DFT results

crystal & symmetry & system & theory & remark & result & experimental value \\
\hline
tetragonal HfGeO4 & I-4m2 & - & OFR2 & - & volume per atom 12 Å³ per atom & HfGeO4 (I41/a): volume 10.34 Å³/atom (diffraction) \\
tetragonal Cu2ZnPbS4 & P-42m & - & PET-OMAD-S (machine-learned potential) & - & elastic stiffness c44 33.88 GPa; isotropic Poisson ratio (VRH) 0.340; longitudinal sound speed in the polycrystalline material 4.329 km s⁻¹; transverse acoustic velocity v_T in polycrystalline form 2.129 km s⁻¹; Debye characteristic temperature from elastic data 261.6 K & - \\
trigonal Ga3AlN4 & P3m1 & -0.8% uniaxial strain along [0001] & DFT (r2SCAN) & - & volume per atom 11 Å³ per atom & - \\
tetragonal Mg2SnSiN4 & I-4 & - & PBEsol+D3 & - & effective mass of electrons 0.26 m_e & - \\
rhombohedral BaBi2Al2O7 & R32 & -3% uniaxial strain along [0001], other dimensions held & r2SCAN-L & - & energy difference ΔE with respect to the unstrained lattice 4.745 meV per atom; uniaxial normal stress (compression negative) -2.555 GPa & - \\
SrSi2-type BaSi2 & - & +1.5% biaxial strain in the (001) plane & SevenNet-0 (machine-learned potential) & without LO-TO splitting & top zone-centre optical mode 268 1/cm & BaSi2 (orthorhombic, Pnma): highest zone-centre phonon 486 cm⁻¹ (film, Raman microscopy) \\
rhombohedral InGa3S4 & R3m & at 8 GPa & rev-vdW-DF2 & - & hole effective mass m_h* harmonically averaged over directions 0.332 m_e & - \\
tetragonal Ca2ScAg4Ge3 & P-4m2 & - & SCAN+rVV10 & - & electronic density of states near the Fermi level (within about 0.2 eV) 0.392 states/eV per atom & - \\
TiCr2NbO8 & C222 & - & DFT (PBEsol) & - & volume per atom 11 Å³ per atom & - \\
SiO2 & I41/amd & - & HSE06+BSE & - & E_b (lowest direct exciton) 0.727 eV; refractive index n at 589 nm with electron-hole interaction 1.738 & SiO2 (amorphous, fused silica): refractive index 1.484 (at 313.2 nm); SiO2 (α-quartz, P3121): exciton binding energy 0.6 eV (single crystal, approximate, absorption edge minus first exciton peak) \\
rhombohedral RuCo4NiTi2 & R-3m & - & DFT (r2SCAN) & doubtful & formation energy per atom -0.2 eV atom⁻¹ & - \\
reidite (ZrSiO4) & I41/a & at 12 GPa & DFT (r2SCAN) & - & strong optical absorption onset E_onset at 10 μm⁻¹ 5.127 eV; optical reflectivity at a wavelength of 589 nm 12.06 %; index of refraction at 589 nm 2.064; extinction coefficient κ (λ = 589 nm) 0.000; index of refraction at 193 nm 2.670; extinction coefficient κ (λ = 193 nm) 0.298 & ZrSiO4 (zircon, I41/amd) at ambient pressure: refractive index 1.925 (at 589 nm) \\
monoclinic TaZrW2C4 & P2/m & - & PET-OMAD-S (machine-learned potential) & - & isotropic shear modulus μ (Hill approximation) 159.2 GPa; E_VRH 406.7 GPa; isotropic Poisson ratio (VRH) 0.278; longitudinal sound speed in the polycrystalline material 6.285 km s⁻¹; transverse acoustic velocity v_T in polycrystalline form 3.487 km s⁻¹; Debye characteristic temperature from elastic data 521.4 K & - \\
rhombohedral AgGaS2 & R-3m & - & DFT (r2SCAN) & - & hole effective mass m_h* harmonically averaged over directions 0.580 m_e & - \\
rhombohedral Li2PbF6 & R3 & - & DFT-LDA & - & calculated direct gap E_g,dir 3.401 eV & - \\
rhombohedral Zr7Cr6 & R-3m & - & DFT (r2SCAN) & - & electronic density of states near the Fermi level (within about 0.4 eV) 1.157 states/eV per atom & - \\